Relaxed structures from a DFT study of Re on Pb's site in PbTiO3 (P4mm)

They can include metastable forms and reference structures, such as a clean host or a free molecule. Learned potentials proposed many of the starting structures, and made any amorphous part.

A periodic cell (O69Pb22ReTi23, charge +2, atomic moments summing to 1 μB), relaxed in r2SCAN:
115
Lattice="-11.5269 3.8423 0 0 -11.5269 4.4826 -3.8423 7.6846 8.9651" pbc="T T T"
Re -0.293 0.007 0.6
O -9.915 3.847 1.315
O -11.612 2.096 1.645
O -3.859 -1.874 1.705
O -9.692 0.049 1.711
O -5.827 0.037 1.695
O -1.951 0.007 1.692
O -3.857 1.909 1.689
O -7.751 2.05 1.66
Ti -9.631 -1.934 2.131
Ti -5.809 -1.9 2.131
Ti -9.618 1.935 2.065
Ti -5.815 1.961 2.12
Ti -2.01 -1.993 2.207
Ti -2.011 2.002 2.195
O -9.624 2.056 3.813
O -9.607 5.658 3.803
O -5.744 -5.804 3.896
O -9.642 -5.715 3.87
O -1.899 -5.743 3.927
O -9.637 -1.97 3.888
O -5.826 -1.921 3.889
O -5.826 1.987 3.876
O -1.97 1.967 3.945
O -1.956 -1.951 3.958
Pb -7.739 -7.679 4.445
Pb -11.5 -3.826 4.543
Pb -7.687 -3.802 4.539
Pb -3.907 -7.616 4.567
Pb -3.851 -3.834 4.601
Pb -11.513 0.018 4.611
Pb -3.871 0.026 4.636
Pb -7.672 0.053 4.606
Pb -11.483 3.871 4.613
Pb -3.863 3.855 4.608
Pb -7.648 3.906 4.667
O -5.742 -7.687 6.086
O -11.607 -5.927 6.125
O -7.741 -5.89 6.125
O -3.842 -5.782 6.148
O -7.716 -1.948 6.133
O -1.885 -7.699 6.169
O -9.676 -3.879 6.176
O -5.817 -3.868 6.155
O -1.922 -3.836 6.171
O -11.512 -1.903 6.16
O -3.869 -1.931 6.182
O -9.59 0.023 6.2
O -5.805 0.012 6.176
O -11.506 1.943 6.197
O -3.87 1.923 6.198
O -7.68 1.96 6.199
O -13.474 3.854 6.184
O -9.594 3.872 6.225
O -11.519 5.775 6.204
O -13.46 7.69 6.151
O -7.626 5.823 6.345
O -5.729 3.906 6.369
Ti -9.605 -5.753 6.532
Ti -5.789 -5.777 6.581
Ti -1.902 -5.75 6.599
Ti -9.6 -1.9 6.634
Ti -5.786 -1.918 6.607
Ti -1.913 -1.903 6.607
Ti -13.448 5.779 6.62
Ti -9.589 1.941 6.674
Ti -5.771 1.956 6.692
Ti -9.576 5.779 6.695
Ti -5.636 5.866 6.711
O -5.802 -5.797 8.332
O -13.431 -1.916 8.355
O -9.562 -1.921 8.391
O -5.809 -1.921 8.36
O -13.44 1.931 8.366
O -5.782 1.879 8.449
O -9.554 1.955 8.437
O -13.472 5.811 8.386
O -5.289 6.267 8.443
O -13.478 9.548 8.358
O -9.638 5.809 8.454
Pb -3.78 -3.851 8.966
Pb -3.838 -0.015 9.05
Pb -3.834 3.838 9.04
Pb -11.557 7.678 9.031
Pb -7.658 -3.855 9.094
Pb -11.511 -3.843 9.096
Pb -7.619 -0.077 9.15
Pb -11.511 -0.025 9.077
Pb -11.55 3.83 9.068
Pb -7.737 3.766 9.104
Pb -7.778 7.702 9.067
O -5.707 -3.854 10.517
O -3.823 -5.748 10.565
O -3.824 -1.937 10.552
O -13.422 -0.002 10.623
O -3.852 1.915 10.641
O -13.46 3.843 10.627
O -9.609 -3.855 10.659
O -11.508 -1.926 10.658
O -9.566 -0.02 10.686
O -11.513 1.919 10.664
O -7.661 1.935 10.669
O -9.601 3.851 10.659
O -5.737 3.862 10.687
O -11.565 5.786 10.653
O -7.613 -1.995 10.793
O -5.733 -0.067 10.826
Ti -13.442 -1.915 11.095
Ti -9.572 -1.942 11.126
Ti -13.451 1.905 11.091
Ti -9.606 1.904 11.098
Ti -5.744 1.877 11.136
Ti -5.63 -2.041 11.174
O -5.29 -2.43 12.915
O -9.628 -1.95 12.884

A periodic cell (O36Pb11ReTi12, charge +5), relaxed in HSE06:
60
Lattice="7.6846 -3.8423 4.4826 3.8423 7.6846 -4.4826 -3.8423 7.6846 4.4826" pbc="T T T"
Re 3.866 7.592 -3.434
O 3.903 5.844 -2.834
Ti 5.927 5.552 -2.207
O 1.921 5.597 -0.654
O 1.897 9.568 -0.723
O 2.05 1.938 -0.563
O 5.819 5.611 -0.486
Pb 0.144 3.762 -0.042
Pb 0.117 7.763 0.017
Pb 7.607 3.716 0.074
Pb 3.873 3.811 0.085
Pb 7.521 7.612 0.068
Pb 3.92 11.388 0.143
Pb 3.845 7.663 0.227
O 0.04 1.669 1.573
O 9.802 3.733 1.579
O -0.011 5.713 1.633
O 0.025 9.543 1.628
O 1.764 -0.099 1.685
O 5.756 3.713 1.749
O 1.873 3.781 1.698
O 3.816 5.684 1.713
O 7.671 5.653 1.695
O 1.929 7.642 1.658
O 5.753 7.62 1.682
O 3.836 9.564 1.684
O 5.767 -0.019 1.754
O 3.868 1.806 1.792
O 7.677 1.866 1.781
O 1.903 11.488 1.766
Ti 9.467 5.896 2.039
Ti 9.492 1.684 2.118
Ti 2.069 2.009 2.145
Ti 1.87 5.745 2.123
Ti 5.702 5.689 2.136
Ti 5.765 1.867 2.234
Ti 1.91 9.536 2.161
Ti 5.797 9.562 2.22
O 1.88 1.947 3.85
O 1.872 5.783 3.854
O 5.81 5.786 3.863
O 5.705 9.432 3.922
O 1.885 9.481 3.896
O 5.735 -1.917 4.021
O 5.782 1.855 4.053
Pb 7.59 7.479 4.477
Pb 0.201 7.639 4.568
Pb 3.818 7.557 4.562
Pb 3.703 3.945 4.657
Ti 5.769 1.935 5.936
O 3.86 1.852 6.133
O 5.795 -0.003 6.231
O 1.876 3.822 6.222
O 5.793 3.775 6.155
O 5.835 7.594 6.182
O -0.006 5.774 6.293
O 3.855 5.754 6.267
Ti 5.786 5.643 6.696
Ti 1.964 5.717 6.795
O 3.988 3.649 8.36

A periodic cell (O36Pb11ReTi12, charge +4, net moment 1 μB), relaxed in HSE06 with forces of up to 0.42 eV/Å left:
60
Lattice="7.6846 -3.8423 4.4826 3.8423 7.6846 -4.4826 -3.8423 7.6846 4.4826" pbc="T T T"
Re 3.883 7.58 -3.515
O 3.887 5.827 -2.791
Ti 5.89 5.576 -2.198
O 1.902 9.583 -0.678
O 2.044 1.94 -0.599
O 1.916 5.603 -0.613
O 5.818 5.615 -0.472
Pb 0.139 3.687 -0.009
Pb 0.117 7.767 0.033
Pb 7.683 3.728 0.1
Pb 3.862 3.788 0.115
Pb 7.559 7.568 0.084
Pb 3.834 7.655 0.22
Pb 3.898 11.407 0.154
O 0.027 1.697 1.605
O 9.778 3.748 1.627
O 0.022 9.555 1.618
O 1.782 -0.09 1.725
O 5.762 -0.018 1.731
O 1.871 3.768 1.711
O 7.688 5.641 1.699
O -0.022 5.707 1.658
O 3.82 5.681 1.725
O 1.92 7.641 1.669
O 5.76 7.614 1.67
O 3.831 9.568 1.68
O 3.857 1.805 1.794
O 7.679 1.874 1.781
O 5.751 3.716 1.766
O 1.896 11.493 1.766
Ti 1.866 5.739 2.126
Ti 5.716 5.694 2.138
Ti 9.511 5.85 2.083
Ti 9.521 1.731 2.158
Ti 5.77 1.869 2.226
Ti 2.028 1.973 2.177
Ti 1.91 9.545 2.165
Ti 5.797 9.556 2.181
O 1.877 1.946 3.886
O 1.872 5.771 3.855
O 5.815 5.793 3.864
O 5.705 9.441 3.879
O 1.874 9.489 3.897
O 5.727 -1.929 3.969
O 5.791 1.843 4.044
Pb 7.593 7.542 4.515
Pb 3.709 3.941 4.63
Pb 3.834 7.602 4.568
Pb 0.148 7.657 4.59
Ti 5.774 1.918 5.926
O 3.868 1.846 6.112
O 5.797 3.778 6.11
O 5.799 -0.025 6.207
O 1.878 3.822 6.187
O 3.853 5.758 6.227
O 5.829 7.617 6.172
O -0.021 5.772 6.271
Ti 1.95 5.718 6.747
Ti 5.784 5.659 6.662
O 4.018 3.62 8.281

A periodic cell (O36Pb11ReTi12, charge +3, net moment 2 μB), relaxed in HSE06 with forces of up to 0.33 eV/Å left:
60
Lattice="7.6846 -3.8423 4.4826 3.8423 7.6846 -4.4826 -3.8423 7.6846 4.4826" pbc="T T T"
Re 3.842 7.359 -3.87
O 3.851 5.775 -2.806
Ti 5.889 5.655 -2.294
O 2.05 9.547 -0.722
O 1.989 1.889 -0.644
O 5.851 5.701 -0.569
O 1.846 5.707 -0.541
Pb 3.842 3.867 0.121
Pb 7.659 3.852 0.102
Pb 0.007 7.692 0.107
Pb 7.693 7.699 0.103
Pb 0.008 11.385 0.088
Pb 3.918 11.424 0.086
Pb 3.896 7.736 0.201
O -0.015 1.53 1.277
O 1.724 -0.112 1.595
O 5.78 0.002 1.63
O 9.8 3.723 1.597
O 0.023 9.582 1.629
O 3.779 1.833 1.688
O 7.701 1.931 1.716
O 1.774 3.8 1.68
O 5.734 3.811 1.669
O 7.732 5.641 1.7
O 3.836 5.719 1.713
O 1.946 7.692 1.697
O 1.895 11.52 1.674
O -0.088 5.829 1.827
O 5.836 7.727 1.804
O 3.913 9.647 1.784
Ti 1.914 1.933 2.001
Ti 9.583 5.791 2.047
Ti 5.742 1.925 2.12
Ti 1.872 5.781 2.123
Ti 5.747 5.787 2.133
Ti 9.5 1.824 2.22
Ti 1.952 9.583 2.169
Ti 5.912 9.749 2.192
O 1.756 1.887 3.717
O 5.708 -1.906 3.833
O 5.769 1.882 3.838
O 1.963 5.8 3.843
O 5.778 5.75 3.853
O -2.493 6.319 3.876
O 1.873 9.576 3.884
O 6.363 10.152 3.882
Pb 3.858 3.931 4.464
Pb 0.026 7.702 4.524
Pb 7.587 0.073 4.554
Pb 3.777 7.617 4.575
O 3.849 1.939 6.008
O 1.938 3.85 6.042
O 5.731 3.864 6.055
O 3.855 5.794 6.121
O 5.798 -0.013 6.236
O -0.007 5.784 6.157
O 5.823 7.698 6.157
Ti 1.946 5.782 6.613
Ti 5.765 5.769 6.625
Ti 5.658 2.106 6.656

A periodic cell (O36Pb11ReTi12, charge +2, net moment 1 μB), relaxed in HSE06 with forces of up to 0.19 eV/Å left:
60
Lattice="7.6846 -3.8423 4.4826 3.8423 7.6846 -4.4826 -3.8423 7.6846 4.4826" pbc="T T T"
Re 3.86 8.033 -3.87
O 3.833 6.135 -3.129
Ti 5.779 5.769 -2.409
O 1.998 5.836 -0.71
O 5.6 5.79 -0.699
O 1.4 1.42 -0.57
O 1.808 9.673 -0.577
Pb 7.699 3.801 0.071
Pb 3.91 3.915 0.107
Pb 0.008 3.961 0.097
Pb -0.007 7.712 0.129
Pb 3.809 7.696 0.115
Pb 7.624 7.745 0.135
Pb -0.072 11.512 0.107
Pb 3.821 11.538 0.135
O 1.793 0.058 1.61
O 5.738 3.847 1.637
O 9.748 3.942 1.588
O 0.009 5.773 1.629
O 5.747 7.687 1.643
O 3.856 1.873 1.692
O 7.729 2.007 1.659
O 1.914 3.84 1.664
O 3.828 5.767 1.666
O 7.686 5.754 1.653
O 1.92 7.706 1.709
O 3.803 9.675 1.683
O 1.774 11.58 1.697
O 5.849 -0.051 1.788
O -0.003 1.915 1.772
O -0.081 9.552 1.85
Ti 5.784 1.886 2.12
Ti 9.608 1.92 2.057
Ti 1.915 5.789 2.142
Ti 5.753 5.755 2.121
Ti 5.736 9.603 2.13
Ti 2.005 1.984 2.158
Ti 9.516 5.838 2.184
Ti 1.874 9.609 2.172
O 5.799 1.929 3.837
O 5.795 5.779 3.837
O 5.679 9.584 3.837
O 6.35 -2.411 3.88
O 1.999 1.929 3.876
O -1.825 5.752 3.853
O 1.889 5.787 3.862
O 1.966 9.608 3.894
Pb 3.867 3.784 4.525
Pb 0.069 7.593 4.64
Pb 3.857 7.674 4.577
O 3.882 5.745 6.042
O 5.795 -0.007 6.127
O 1.942 3.848 6.085
O 5.742 3.821 6.101
O 3.845 1.889 6.153
O 0.015 5.779 6.302
O 5.81 7.703 6.257
Ti 5.759 1.916 6.634
Ti 2.085 5.637 6.674
Ti 5.686 5.614 6.701

A periodic cell (O36Pb11ReTi12, charge +1), relaxed in HSE06:
60
Lattice="7.6846 -3.8423 4.4826 3.8423 7.6846 -4.4826 -3.8423 7.6846 4.4826" pbc="T T T"
Re 4.112 7.959 -3.508
O 3.941 6.065 -2.902
Ti 5.862 5.653 -2.377
O 5.798 5.734 -0.656
O 1.947 5.913 -0.697
O 1.821 9.647 -0.641
O 1.46 1.45 -0.385
Pb 7.713 3.842 0.034
Pb 7.624 7.758 0.045
Pb 3.871 3.898 0.097
Pb 3.833 7.72 0.101
Pb 3.9 11.455 0.098
Pb -0.039 7.708 0.161
Pb -0.068 11.428 0.168
O 9.903 3.97 1.544
O 2.077 -0.096 1.628
O 5.809 -0.008 1.637
O 3.862 1.929 1.567
O -0.097 2.095 1.619
O 1.926 3.871 1.56
O 5.753 3.86 1.584
O 7.686 5.708 1.628
O 3.843 5.772 1.625
O 5.774 7.687 1.645
O 7.753 2.029 1.663
O -0.034 5.776 1.654
O 1.907 7.688 1.687
O 3.829 9.617 1.7
O 1.837 11.492 1.715
O -0.087 9.547 1.88
Ti 1.899 1.908 1.999
Ti 5.737 1.947 2.04
Ti 9.601 1.908 2.081
Ti 1.914 5.736 2.089
Ti 5.751 5.774 2.086
Ti 9.495 5.871 2.112
Ti 1.902 9.561 2.189
Ti 5.776 9.596 2.2
O 1.896 1.909 3.751
O 5.721 1.947 3.764
O 1.933 5.71 3.814
O 5.793 5.791 3.806
O 5.763 -1.845 3.856
O -1.873 5.693 3.901
O 5.741 9.504 3.911
O 2.005 9.573 3.908
Pb 7.594 0.119 4.526
Pb 0.121 7.602 4.546
Pb 3.805 3.788 4.594
Pb 3.898 7.651 4.601
O 5.707 0.045 6.129
O 3.821 1.914 6.157
O 1.943 3.822 6.174
O 5.716 3.839 6.194
O 0.05 5.705 6.153
O 3.893 5.773 6.168
O 5.816 7.697 6.345
Ti 1.959 5.744 6.644
Ti 5.725 1.912 6.687
Ti 5.646 5.595 6.829

A periodic cell (O36Pb11ReTi12, net moment 3 μB), relaxed in HSE06 with forces of up to 0.11 eV/Å left:
60
Lattice="7.6846 -3.8423 4.4826 3.8423 7.6846 -4.4826 -3.8423 7.6846 4.4826" pbc="T T T"
Re 3.872 7.65 -2.886
O 3.821 5.63 -2.759
Ti 5.796 5.744 -2.423
O 1.828 5.742 -0.69
O 5.834 5.744 -0.695
O 1.851 9.661 -0.685
O 1.943 1.965 -0.574
Pb 3.845 3.877 0.029
Pb 7.664 3.879 0.026
Pb -0.046 7.689 0.113
Pb 7.654 7.743 0.071
Pb -0.032 11.471 0.079
Pb 3.869 11.518 0.102
Pb 3.855 7.727 0.223
O 7.65 1.905 1.605
O 3.873 1.979 1.578
O 1.932 3.892 1.583
O 5.778 3.876 1.607
O 3.842 5.8 1.597
O 7.657 5.806 1.622
O 1.914 7.697 1.612
O 5.754 7.712 1.632
O 1.949 11.49 1.632
O 2.05 0.019 1.689
O 5.738 -0.005 1.653
O -0.017 1.987 1.681
O 9.538 3.864 1.683
O -0.021 5.776 1.663
O -0.021 9.609 1.679
O 3.85 9.585 1.653
Ti 1.977 1.99 2.03
Ti 5.757 1.941 2.067
Ti 9.536 1.88 2.072
Ti 1.899 5.764 2.076
Ti 5.757 5.762 2.083
Ti 9.532 5.848 2.08
Ti 1.902 9.622 2.108
Ti 5.784 9.632 2.202
O 1.99 1.991 3.749
O 5.762 1.948 3.792
O 1.927 5.755 3.794
O 5.761 5.764 3.804
O 1.921 9.615 3.829
O 5.692 -1.857 3.892
O -1.894 5.74 3.915
O 5.736 9.561 3.912
Pb 7.635 0.061 4.53
Pb 0.057 7.659 4.537
Pb 3.825 3.842 4.644
Pb 3.832 7.644 4.581
O 5.736 0.052 6.139
O 0.035 5.73 6.099
O 5.704 7.642 6.14
O 3.831 1.929 6.192
O 1.907 3.829 6.191
O 5.757 3.846 6.186
O 3.818 5.753 6.186
Ti 5.737 1.95 6.685
Ti 5.729 5.749 6.681
Ti 1.919 5.763 6.662

A periodic cell (O36Pb11ReTi12, charge -1, net moment 2 μB), relaxed in HSE06:
60
Lattice="7.6846 -3.8423 4.4826 3.8423 7.6846 -4.4826 -3.8423 7.6846 4.4826" pbc="T T T"
O 3.85 5.675 -2.851
Re 3.823 7.698 -2.939
Ti 5.796 5.737 -2.423
O 1.91 5.758 -0.707
O 5.793 5.781 -0.696
O 1.922 9.616 -0.681
O 2.003 1.997 -0.611
Pb -0.018 3.909 0.039
Pb 7.643 3.877 0.043
Pb 3.831 3.858 0.073
Pb -0.019 7.682 0.13
Pb 3.863 7.713 0.09
Pb 7.676 7.714 0.127
Pb 0.008 11.465 0.059
Pb 3.874 11.507 0.12
O 2.005 -0.004 1.607
O 5.736 -0.017 1.649
O 7.654 1.877 1.624
O -0.001 2.036 1.607
O 3.863 1.953 1.607
O 9.485 3.846 1.629
O 1.935 3.875 1.594
O 5.792 3.856 1.627
O -0.004 5.748 1.637
O 7.661 5.786 1.629
O 0.003 9.612 1.647
O 3.852 5.744 1.687
O 1.883 7.681 1.686
O 5.796 7.705 1.726
O 3.852 9.625 1.727
O 1.932 11.498 1.65
Ti 1.943 1.95 2.041
Ti 9.58 1.901 2.045
Ti 5.756 1.932 2.08
Ti 1.933 5.76 2.108
Ti 5.759 5.769 2.125
Ti 9.592 5.78 2.068
Ti 1.933 9.594 2.129
Ti 5.769 9.605 2.229
O 1.934 1.943 3.767
O 5.759 1.94 3.805
O 1.904 5.733 3.829
O 5.786 5.74 3.848
O 5.683 -1.85 3.888
O -1.831 5.687 3.887
O 1.907 9.601 3.852
O 5.718 9.55 3.939
Pb 0.049 7.658 4.531
Pb 3.845 7.655 4.599
Pb 3.831 3.823 4.673
O 5.732 0.037 6.122
O 0.023 5.73 6.122
O 5.743 7.649 6.115
O 3.841 1.943 6.204
O 1.918 3.834 6.197
O 5.786 3.84 6.177
O 3.836 5.756 6.191
Ti 5.763 5.757 6.648
Ti 5.761 1.919 6.662
Ti 1.927 5.755 6.662

A periodic cell (O36Pb11ReTi12, charge -2, net moment 1 μB), relaxed in HSE06 with forces of up to 0.26 eV/Å left:
60
Lattice="7.6846 -3.8423 4.4826 3.8423 7.6846 -4.4826 -3.8423 7.6846 4.4826" pbc="T T T"
O 3.784 5.66 -2.905
Re 3.832 7.691 -2.9
Ti 5.69 5.848 -2.341
O 1.998 2.015 -0.654
O 1.9 5.755 -0.72
O 5.771 5.799 -0.59
O 1.925 9.609 -0.579
Pb -0.025 3.888 0.043
Pb 7.639 3.914 0.027
Pb 3.863 7.721 0.023
Pb 0.026 11.479 0.035
Pb 3.836 3.871 0.078
Pb -0.017 7.689 0.13
Pb 7.71 7.668 0.175
Pb 3.812 11.567 0.169
O 5.733 0.003 1.624
O 2.02 0.074 1.555
O 7.636 1.876 1.606
O 0.047 2.037 1.563
O 3.862 1.975 1.606
O 5.781 3.849 1.621
O 9.485 3.8 1.574
O 1.925 3.89 1.595
O -0.006 5.755 1.624
O -0.02 9.618 1.619
O 3.839 5.731 1.718
O 7.679 5.748 1.651
O 1.85 7.688 1.71
O 1.886 11.532 1.657
O 5.815 7.706 1.752
O 3.843 9.657 1.753
Ti 9.547 1.879 2.029
Ti 5.75 1.935 2.081
Ti 1.959 1.988 2.07
Ti 1.931 5.784 2.117
Ti 5.762 5.771 2.115
Ti 1.921 9.629 2.105
Ti 9.668 5.702 2.153
Ti 5.754 9.609 2.21
O 5.757 1.934 3.806
O 1.932 1.951 3.793
O 5.777 5.735 3.839
O 1.891 5.75 3.841
O 1.88 9.629 3.829
O 5.683 -1.841 3.855
O -1.842 5.712 3.861
O 5.702 9.555 3.913
Pb 0.018 7.662 4.515
Pb 3.826 7.662 4.57
Pb 3.817 3.826 4.661
O 5.763 0.022 6.144
O 5.78 3.843 6.145
O 0 5.777 6.133
O 3.822 5.764 6.148
O 5.716 7.647 6.081
O 3.845 1.947 6.186
O 1.912 3.85 6.18
Ti 5.762 1.911 6.636
Ti 1.898 5.772 6.629
Ti 5.751 5.762 6.61

A periodic cell (O36Pb11ReTi12, charge -3), relaxed in HSE06:
60
Lattice="7.6846 -3.8423 4.4826 3.8423 7.6846 -4.4826 -3.8423 7.6846 4.4826" pbc="T T T"
O 3.837 5.659 -2.963
Re 3.833 7.693 -2.86
Ti 5.698 5.828 -2.345
O 1.998 2.015 -0.678
O 1.907 5.755 -0.628
O 5.779 5.787 -0.599
O 1.914 9.617 -0.594
Pb 3.851 7.697 -0.135
Pb 0.018 3.887 0.034
Pb 7.636 3.892 0.034
Pb 0.02 11.498 0.029
Pb -0.007 7.688 0.15
Pb 3.795 3.82 0.152
Pb 7.702 7.664 0.177
Pb 3.81 11.563 0.171
O 2.026 0.01 1.506
O -0.013 2.045 1.513
O 9.483 3.853 1.519
O 5.745 0.011 1.623
O 3.846 1.941 1.634
O 7.657 1.913 1.629
O 5.774 3.848 1.643
O 1.89 3.855 1.627
O -0.016 5.743 1.615
O -0.01 9.629 1.612
O 7.672 5.746 1.65
O 1.823 7.684 1.747
O 1.895 11.529 1.652
O 3.836 5.701 1.769
O 5.831 7.695 1.77
O 3.835 9.67 1.765
Ti 1.857 1.879 2.139
Ti 5.752 1.94 2.091
Ti 9.647 1.98 2.109
Ti 9.652 5.712 2.141
Ti 1.938 5.769 2.12
Ti 5.748 5.783 2.127
Ti 1.934 9.61 2.11
Ti 5.742 9.599 2.164
O 5.677 -1.838 3.825
O 5.749 1.936 3.817
O -1.838 5.707 3.832
O 1.873 5.728 3.844
O 1.878 9.637 3.837
O 1.93 1.945 3.877
O 5.788 5.742 3.853
O 5.718 9.578 3.87
Pb 0.019 7.683 4.514
Pb 3.806 3.831 4.633
Pb 3.867 7.73 4.607
O 5.737 0.016 6.138
O 5.785 3.852 6.134
O 0 5.768 6.125
O 3.833 5.776 6.14
O 5.747 7.684 6.095
O 3.846 1.958 6.161
O 1.924 3.859 6.157
Ti 5.761 1.913 6.609
Ti 1.902 5.777 6.604
Ti 5.761 5.792 6.582

A periodic cell (O36Pb11ReTi12, charge +3), relaxed in HSE06 with forces of up to 0.31 eV/Å left:
60
Lattice="7.6846 -3.8423 4.4826 3.8423 7.6846 -4.4826 -3.8423 7.6846 4.4826" pbc="T T T"
O 3.827 6.004 -2.81
Ti 5.77 5.782 -2.189
O 2.061 1.979 -0.741
O 1.989 9.626 -0.661
O 1.937 5.673 -0.571
O 5.73 5.711 -0.46
Pb 0.188 3.599 0.032
Pb 0.156 7.819 0.012
Pb 7.544 3.788 0.133
Pb 7.536 7.615 0.095
Pb 0.019 11.567 0.126
Pb 3.828 3.788 0.188
Pb 3.839 7.687 0.185
Pb 3.837 11.506 0.164
Re 11.037 3.748 0.279
O 0.025 1.549 1.48
O 9.569 3.785 1.636
O 0.049 9.618 1.558
O 7.666 1.868 1.736
O 1.831 3.754 1.715
O 7.715 5.745 1.676
O -0.019 5.781 1.703
O 1.941 7.703 1.695
O 5.769 7.72 1.735
O 1.841 11.596 1.713
O 5.767 -0.043 1.79
O 3.883 1.91 1.771
O 5.795 3.781 1.803
O 3.83 5.712 1.773
O 3.872 9.701 1.751
O 2.155 -0.056 1.973
Ti 1.879 5.764 2.139
Ti 9.588 5.828 2.103
Ti 5.863 9.68 2.091
Ti 1.93 1.821 2.205
Ti 9.591 1.842 2.198
Ti 5.79 1.874 2.218
Ti 5.747 5.767 2.159
Ti 1.933 9.625 2.164
O 6.031 9.994 3.844
O 6.161 -2.459 3.858
O 1.828 1.911 3.921
O 1.911 5.786 3.866
O 5.815 5.817 3.873
O 1.863 9.584 3.888
O 5.827 1.868 4.029
O -2.929 7.109 3.987
Pb 3.8 3.981 4.403
Pb 3.791 7.657 4.602
Pb 0.005 7.69 4.717
Ti 5.822 1.959 5.903
O 3.882 1.873 6.045
O 1.999 3.838 5.967
O 5.802 3.835 5.97
O 5.867 -0.041 6.128
O 3.87 5.784 6.053
O 5.842 7.714 6.101
O 0.069 5.651 6.347
Ti 5.823 5.732 6.518
Ti 1.986 5.645 6.621

A periodic cell (O36Pb11ReTi12, charge +1, net moment 2 μB), relaxed in HSE06 with forces of up to 0.11 eV/Å left:
60
Lattice="7.6846 -3.8423 4.4826 3.8423 7.6846 -4.4826 -3.8423 7.6846 4.4826" pbc="T T T"
Re 4.119 7.964 -3.509
O 3.925 6.019 -2.928
Ti 5.847 5.67 -2.391
O 5.789 5.727 -0.672
O 1.946 5.912 -0.706
O 1.814 9.634 -0.655
O 1.405 1.386 -0.402
Pb 7.734 3.85 0.037
Pb 3.893 3.918 0.087
Pb 3.819 7.717 0.146
Pb 7.629 7.748 0.051
Pb 3.885 11.453 0.105
Pb -0.036 7.709 0.152
Pb -0.067 11.444 0.171
O 9.859 3.957 1.515
O 5.8 -0.01 1.633
O 3.87 1.949 1.56
O 1.945 3.881 1.555
O 5.759 3.868 1.589
O 7.681 5.727 1.618
O 3.845 5.786 1.618
O 5.769 7.691 1.645
O 2.109 -0.073 1.671
O 7.745 2.015 1.656
O -0.074 2.114 1.662
O -0.03 5.773 1.653
O 1.912 7.691 1.677
O 3.828 9.61 1.701
O 1.845 11.486 1.704
O -0.092 9.543 1.896
Ti 1.94 1.946 2.031
Ti 5.747 1.948 2.037
Ti 9.599 1.902 2.072
Ti 1.91 5.738 2.091
Ti 5.761 5.774 2.09
Ti 9.508 5.856 2.101
Ti 1.893 9.571 2.196
Ti 5.78 9.599 2.201
O 1.931 1.942 3.772
O 5.732 1.941 3.762
O 1.934 5.71 3.813
O 5.794 5.785 3.81
O 5.753 -1.831 3.855
O -1.866 5.692 3.902
O 5.745 9.509 3.913
O 1.999 9.579 3.911
Pb 7.588 0.111 4.536
Pb 3.803 3.787 4.59
Pb 0.108 7.595 4.556
Pb 3.896 7.65 4.598
O 5.703 0.047 6.12
O 0.05 5.688 6.142
O 3.825 1.917 6.169
O 1.946 3.822 6.186
O 5.717 3.834 6.182
O 3.885 5.767 6.162
O 5.803 7.684 6.345
Ti 1.948 5.745 6.642
Ti 5.726 1.904 6.685
Ti 5.635 5.582 6.822

A periodic cell (O36Pb11ReTi12, charge +5), relaxed in DD-RSH-CAM with forces of up to 0.33 eV/Å left:
60
Lattice="7.6846 -3.8423 4.4826 3.8423 7.6846 -4.4826 -3.8423 7.6846 4.4826" pbc="T T T"
Re 3.87 7.587 -3.405
O 3.908 5.845 -2.81
Ti 5.932 5.542 -2.193
O 1.881 9.587 -0.765
O 1.917 5.574 -0.668
O 2.049 1.939 -0.58
O 5.822 5.601 -0.481
Pb 0.166 3.767 -0.04
Pb 0.123 7.776 0.022
Pb 7.6 3.713 0.089
Pb 3.871 3.812 0.094
Pb 7.51 7.627 0.071
Pb 3.844 7.667 0.244
Pb 3.922 11.384 0.166
O 0.047 1.66 1.577
O 9.811 3.72 1.583
O -0.01 5.718 1.606
O 1.927 7.646 1.647
O 0.028 9.542 1.626
O 1.759 -0.102 1.715
O 1.878 3.783 1.693
O 3.819 5.692 1.707
O 7.667 5.665 1.673
O 5.755 7.626 1.669
O 3.835 9.564 1.68
O 5.761 -0.022 1.768
O 3.872 1.817 1.804
O 7.673 1.858 1.786
O 5.761 3.715 1.75
O 1.913 11.48 1.799
Ti 9.46 5.908 2.008
Ti 9.488 1.674 2.116
Ti 2.073 2.015 2.146
Ti 1.869 5.748 2.107
Ti 5.708 5.694 2.125
Ti 5.764 1.869 2.237
Ti 1.908 9.535 2.164
Ti 5.798 9.559 2.217
O 1.875 1.968 3.839
O 1.861 5.799 3.827
O 5.825 5.805 3.839
O 5.711 9.42 3.907
O 1.877 9.459 3.887
O 5.74 -1.932 4.032
O 5.783 1.866 4.046
Pb 7.578 7.468 4.482
Pb 0.211 7.635 4.589
Pb 3.817 7.552 4.576
Pb 3.699 3.943 4.674
Ti 5.773 1.935 5.914
O 3.856 1.865 6.113
O 5.788 3.78 6.136
O 5.785 0.003 6.188
O 1.88 3.822 6.23
O 5.825 7.589 6.173
O 3.846 5.744 6.274
O -0.003 5.764 6.321
Ti 5.784 5.642 6.691
Ti 1.958 5.713 6.816
O 4.001 3.635 8.409
